When a freestanding sheet of BiInSb₄Se₆Te₃ (+2.4% in-plane biaxial strain) is calculated with PBEsol, the direction-averaged hole mass m_h (harmonic mean) is 0.634 mₑ, the strain energy per atom is 7.971 meV atom⁻¹ and the mean in-plane 2D stress (positive = tensile) is 1.769 N/m.
When tetragonal perovskite TiPbO₃ (-1.5% strain applied along the [110] axis) is calculated with GLLB-SC, the direction-averaged hole mass m_h (harmonic mean) is 0.687 mₑ.
We ran optB88-vdW on CaC2-type BaO₂ and found that its direction-averaged hole mass m_h (harmonic mean) is 3.071 mₑ.
When a freestanding sheet of BiSbSe₃ is calculated with TPSS (remark: doubtful), the direction-averaged hole mass m_h (harmonic mean) is 0.574 mₑ.
We ran PBEsol on Al₂GaYN₄ [#47] (remark: doubtful) and found that its direction-averaged hole mass m_h (harmonic mean) is 0.702 mₑ.
We ran r2SCAN on a freestanding sheet of ordered ZrS₁.₂₅Se₀.₇₅ and found that its direction-averaged hole mass m_h (harmonic mean) is 0.236 mₑ.
We ran LDA on Mg3Zn2O5 [R-3m] (-1.5% uniaxial strain along [0001]) and found that its direction-averaged hole mass m_h (harmonic mean) is 1.174 mₑ.
When MgGeN₂ [#156] is calculated with PBE+D3(BJ) (remark: doubtful: the gap is so narrow that the bands may be inverted), the direction-averaged hole mass m_h (harmonic mean) is 0.350 mₑ.
We ran r²SCAN+D3(BJ) on ordered Sn₀.₂₅Ge₀.₇₅O₂ [#65] (-4.5% strain applied along the [001] axis) and found that its direction-averaged hole mass m_h (harmonic mean) is 1.377 mₑ, its strain energy per atom is 30.80 meV atom⁻¹ and its uniaxial stress (+ tensile, − compressive) is -22.38 GPa.
We ran vdW-DF-cx on ordered ZnSn₀.₅Ge₀.₅O₃ [#146] (+0.8% isotropic strain within the (0001) plane) (remark: doubtful) and found that its direction-averaged hole mass m_h (harmonic mean) is 2.807 mₑ.
We ran r²SCAN+rVV10 on InP (-1% strain applied along the [111] axis) and found that its direction-averaged hole mass m_h (harmonic mean) is 0.176 mₑ. When unstrained InP (F-43m) is measured, the hole mass is 0.64 m_e.
We ran PBE+D3(BJ) on 3R-WS2 [R3m] (+2% uniaxial strain along [0001]) and found that its direction-averaged hole mass m_h (harmonic mean) is 0.683 mₑ, its strain energy per atom is 0.970 meV atom⁻¹ and its uniaxial stress (+ tensile, − compressive) is 0.995 GPa. When WS2 (single layer, P63/mmc) is measured, the hole mass is 0.39 m_e (monolayer, film, 300 K, parabolic fit of ARPES bands).
When orthorhombic CrVO4 [Cmcm] (+1.6% biaxial strain in the (010) plane) is calculated with PBEsol (remark: not the ground state), the direction-averaged hole mass m_h (harmonic mean) is 1.782 mₑ, the max. atomic spin moment m_s is 2.682 μB, the strain energy per atom is 3.583 meV atom⁻¹ and the mean in-plane normal stress in the tension-positive convention is 3.354 GPa. Measurements on unstrained CrVO4 (Cmcm) find an ordered moment of 2.1 μB (for Cr, 4.2 K).
When ordered W₀.₅Mo₀.₅SSe [#187] is calculated with rev-vdW-DF2 (remark: doubtful), the direction-averaged hole mass m_h (harmonic mean) is 0.660 mₑ.
When a freestanding sheet of InGe₂SbS₅ (+3.6% in-plane biaxial strain) is calculated with LDA, the direction-averaged hole mass m_h (harmonic mean) is 0.521 mₑ.
When PbSiO₃ [#221] (+0.8% isotropic strain within the (111) plane) is calculated with WC, the direction-averaged hole mass m_h (harmonic mean) is 0.493 mₑ.
We ran PBEsol on Cd₂MgSe₃ [#4] (+0.5% strain applied along the [010] axis) (remark: doubtful: it relaxed to a cell whose proportions differ from the given one's by over 8%) and found that its direction-averaged hole mass m_h (harmonic mean) is 0.315 mₑ, its strain energy per atom is 0.091 meV atom⁻¹ and its uniaxial stress (+ tensile, − compressive) is 0.211 GPa.
We ran PBEsol on rhombohedral AlBiO₃ (+2.4% strain along [0001], no Poisson relaxation) (remark: doubtful) and found that its direction-averaged hole mass m_h (harmonic mean) is 2.166 mₑ.
We ran GFN1-xTB (tight binding) on GeSi7 [Pmm2] (+3% shear strain between [100] and [010]) (remark: doubtful: the gap is so narrow that the bands may be inverted) and found that its direction-averaged hole mass m_h (harmonic mean) is 0.281 mₑ.
When ZrNBr [#59] (lattice parameters set to ZrNI values) is calculated with rVV10, the direction-averaged hole mass m_h (harmonic mean) is 0.903 mₑ.
We ran PBEsol on Al₃B₂As₅ [#160] and found that its direction-averaged hole mass m_h (harmonic mean) is 0.240 mₑ.
When Sn3GeO8 [C2/m] is calculated with PBEsol, the direction-averaged hole mass m_h (harmonic mean) is 1.477 mₑ.
When SnZrPb₂O₆ [#25] (+1.5% strain applied along the [100] axis) is calculated with r2SCAN (remark: doubtful), the direction-averaged hole mass m_h (harmonic mean) is 1.695 mₑ.
When Ge₂CO₆ [#21] is calculated with r²SCAN+D3(BJ)-ATM (remark: doubtful), the direction-averaged hole mass m_h (harmonic mean) is 3.356 mₑ.
We ran PBEsol on In₃Y₂N₅ [#166] (remark: doubtful) and found that its direction-averaged hole mass m_h (harmonic mean) is 0.691 mₑ.
We ran LDA on MgCdZn2O4 [Pm] (+1.6% biaxial strain in the (001) plane) and found that its direction-averaged hole mass m_h (harmonic mean) is 0.413 mₑ.
We ran LDA on ordered In₀.₅Ga₀.₅AlO₃ [#146] and found that its direction-averaged hole mass m_h (harmonic mean) is 1.811 mₑ.
When ordered Ga₁.₅Al₀.₅S₃ [#146] is calculated with PBE, the direction-averaged hole mass m_h (harmonic mean) is 0.579 mₑ.
We ran SCAN on paraelectric NbLiO₃ and found that its direction-averaged hole mass m_h (harmonic mean) is 1.878 mₑ.
When SnHfSr₃O₇ [#107] is calculated with revPBE, the direction-averaged hole mass m_h (harmonic mean) is 1.387 mₑ.
When a freestanding sheet of Sn₃ZrS₈ (uniaxial ΔL/L_0 = -0.75% along the in-plane direction orthogonal to a shortest lattice vector) is calculated with PBE, the direction-averaged hole mass m_h (harmonic mean) is 0.383 mₑ, the strain energy per atom is 0.518 meV atom⁻¹ and the in-plane uniaxial stress (+ tensile, − compressive) is -0.447 N/m.
We ran PW91 on AlN and found that its direction-averaged hole mass m_h (harmonic mean) is 0.687 mₑ.